Simulation summary

| crystal | symmetry | theory | V/N [A^3/atom] | expt. |
|---|---|---|---|---|
| magnesium rhodium oxide (MgRh₂O₄) | Pnma, no. 62 | r²SCAN | 10.1 | MgRh2O4 (Fd-3m): volume 11.08 Å³/atom (diffraction) |
| RbNaPuF6 | P-31c | r²SCAN | 20.3 | - |